At the DFT (PBE) level, a $\mathrm{Ag_{Cu}}$ center in Cu1 Na1 O2 (C2/m, monoclinic) (1 in 6) shows an a of 6.653 Å, a length of lattice vector b of 2.823 Å, a cell parameter along the c axis of 6.158 Å, a mean dopant-site bond length (CN = 4) of 2.005 Å and a relative change in volume per atom of 2.271 %.

At the DFT (PBEsol) level, a thin (001)-oriented layer of K (about 8 Å thick) shows an a of 5.172 Å, an average nearest-neighbor distance of 4.531 Å and a thickness between the outermost atoms of 5.350 Å.

At the DFT (PBEsol) level, a $\mathrm{Se_{As}}$ center in Al4 As3 Sb1 (P$\bar{4}$3m, cubic) (1 in 12) shows an a of 5.803 Å, a mean dopant-site bond length (CN = 4) of 2.565 Å and a relative change in volume per atom of -0.026 %.

At the DFT (PBEsol) level, a $\mathrm{O_{N}}$ center (site 3 of 4) in C1 Hf2 N2 Nb1 (Pmm2, orthorhombic) (25% O) shows an a of 3.178 Å, a length of lattice vector b of 4.462 Å, a cell parameter along the c axis of 9.627 Å, a mean dopant-site bond length (CN = 6) of 2.315 Å and a relative change in volume per atom of 0.608 %.

According to DFT (PBEsol), a $\mathrm{Ta_{Ti}}$ center in Ba1 O6 Sr1 Ti1 Zr1 (F$\bar{4}$3m, cubic) (1 in 4) has an a of 8.133 Å, a mean dopant-site bond length (CN = 6) of 1.981 Å and a relative change in volume per atom of 1.296 %.

At the DFT (PBEsol) level, Ir substituting for Pt in PtCuAl2 (P4/mmm) (12.5% Ir) shows an a of 4.073 Å, a cell parameter along the c axis of 3.284 Å, a mean dopant-site bond length (CN = 12) of 2.692 Å and a relative change in volume per atom of -0.345 %.

At the DFT (PBEsol) level, rutile HfO$_2$ (P4$_2$/mnm, tetragonal) shows an a of 4.811 Å, a cell parameter along the c axis of 3.198 Å, a density of 9.444 g/cm3, an average nearest-neighbor distance of 2.076 Å and a mean separation ⟨d⟩ between hafnium and its 6 closest neighbors of 2.077 Å. In experiments on HfO2 (phase not stated), the density is 10.108 g/cm³ (X-ray diffraction).

At the r2SCAN meta-GGA level, C54 RuAl$_2$ shows an a of 4.706 Å, a length of lattice vector b of 7.979 Å and a cell parameter along the c axis of 8.783 Å. Experimentally, it has a = 4.715 Å (on the paper's own axes).

At the r2SCAN meta-GGA level, K1 Nb1 O3 (Amm2, orthorhombic) shows an a of 3.967 Å, a length of lattice vector b of 5.714 Å and a cell parameter along the c axis of 5.740 Å. In the lab, it shows a = 4.007 Å (perovskite, on the paper's own axes).

According to r2SCAN meta-GGA, Ag1 Au2 (P$\bar{3}$m1, trigonal) has an a of 2.893 Å, a cell parameter along the c axis of 7.224 Å, a density of 15.92 g/cm3, an average nearest-neighbor distance of 2.893 Å and a min. internuclear distance of 2.893 Å.

At the DFT-LDA level, a $\mathrm{C_{N}}$ center (site 2 of 2) in Mo1 N1 (P31c, trigonal) (1 in 16) shows an a of 5.656 Å, a cell parameter along the c axis of 5.591 Å, a mean dopant-site bond length (CN = 6) of 2.137 Å and a relative change in volume per atom of 0.181 %.

At the DFT (PBEsol) level, a $\mathrm{Ga_{Ge}}$ center in Ge1 Sc2 Te4 (I$\bar{4}$m2, tetragonal) (1 in 5) shows an a of 5.815 Å, a cell parameter along the c axis of 11.57 Å, a mean dopant-site bond length (CN = 6) of 2.921 Å and a relative change in volume per atom of 0.047 %.